First-principles data

Crystal	Symmetry	System	Theory	Remark	Result	observed
magnesite (MgCO3)	-	neutral point defect V_Mg, 40-atom host supercell	r2SCAN meta-GGA	-	total spin moment m_s of the cell 2 μ_B; largest atomic spin magnetic moment 0.158 μ_B	-
tetragonal CdAlGaS4	I-4, #82	-	HSE03	-	calculated band gap 3.43 eV	-
orthorhombic MgCd2Zn2Te5(010) slab	Imm2, #44	6.7 Å thick film	r2SCAN meta-GGA	-	electron affinity 3.55 eV	-
1T-LiTiS2	-	neutral point defect Li_Ti, 36-atom host supercell	DFT (PBEsol)	-	average outward displacement of the defect's nearest neighbors 0.031 angstrom; largest host-atom relaxation distance 0.077 angstrom	-
tetragonal Hg2MgS2Se(100) slab	I-4m2, #119	4.2 Å thick film	HSE03	-	VBM depth below vacuum 5.99 eV	-
monoclinic ordered Si0.5Ge0.5	Pm, #6	point defect P_Si (site 4 of 4), substitution level 1/16	MACE-MPA-0 (machine-learned potential)	-	substitution energy E_sub -0.08 eV	-
carobbiite (KF)	-	(001) surface plane, 10.6 Å thick film	DFT (PBEsol)	-	VBM depth below vacuum 6.06 eV	KF (Fm-3m): ionisation energy = 10.44 eV (photoelectric threshold)
tetragonal Ti2CO2	I-4m2, #119	freestanding sheet, N = 3 layers	PBE+D3(BJ)	-	average nearest-neighbour interatomic distance 1.879 angstrom; geometric thickness (center to center of the outermost atoms) 16.02 angstrom; avg. interlayer spacing 5.930 angstrom	-
SnSi5C6	Pm	-	DFT (PBEsol)	-	formation enthalpy -0.03 eV/atom	-
rhombohedral KRbSn2O3	R-3m, #166	-	HSE06@PBE	-	calculated band gap 1.94 eV	-
tetragonal Pd5AlI2	I4/mmm, #139	freestanding sheet, 1 ML	PBE+D3(BJ)	-	vacuum work function 4.41 eV	-
monoclinic KSbS2(001) slab	C2/c, #15	14.6 Å thick film	DFT-LDA	-	VBM depth below vacuum 4.96 eV	-
vacancy-ordered double perovskite Cs2PtBr6	Fm-3m, #225	Pt-site vanadium, substitution level 1/4	r2SCAN meta-GGA	-	substitution energy E_sub -2.37 eV	-
cubic PtAg3(111) slab	Pm-3m, #221	4.6 Å thick film	DFT (PBEsol)	doubtful	DOS within ~0.2 eV of E_F 0.364 states/eV per atom	-
triclinic ordered Ga0.4Al0.6As	P1, #1	neutral point defect Al_Ga (site 1 of 2), 30-atom host supercell	DFT (PBEsol)	-	average outward displacement of the defect's nearest neighbors -0.005 angstrom; largest host-atom relaxation distance 0.006 angstrom	-
hexagonal ZrN	P6_3/mmc, #194	-	DFT (PBEsol)	-	cell volume per atom 12.3 Å³/atom	ZrN (Fm-3m): volume = 11.99 Å³/atom (diffraction)
triclinic In3As2Sb	P1, #1	neutral point defect V_In (site 1 of 6), 24-atom host supercell	BLYP	-	calculated energy gap between occupied and unoccupied states 0.000 eV	-
tetragonal Fe3Co4	I4mm, #107	-	EAM (force field)	-	single-crystal elastic constant C44 130.2 GPa; polycrystalline Poisson's ratio ν (Hill average) 0.342	-
orthorhombic TiTaAl4(010) slab	Amm2, #38	5.8 Å thick film	DFT-LDA	-	DOS within ~0.2 eV of E_F 0.616 states/eV per atom	-
CoCu	P-6m2	(11-20) surface, 7.4 Å film	DFT (PBEsol)	-	DOS within ~0.2 eV of E_F 1.144 states/eV per atom; largest atomic spin magnetic moment 1.846 μ_B	-
tetragonal Fe4Co	I4/mmm, #139	-	WC	-	magnetization M 2.26 μ_B/atom	-
body-centered cubic Ta	-	neutral point defect V_Ta, 32-atom host supercell	DFT (PBE)	-	DOS within ~0.4 eV of E_F 1.180 states/eV per atom	-
cubic Be4ReGa	F-43m, #216	point defect Al_Ga, substitution level 1/4	DFT (PBE)	-	DOS within ~0.4 eV of E_F 0.481 states/eV per atom	-
orthorhombic TiNiS2(010) slab	Imm2, #44	5.6 Å thick film	r2SCAN meta-GGA	-	vacuum work function 4.82 eV	-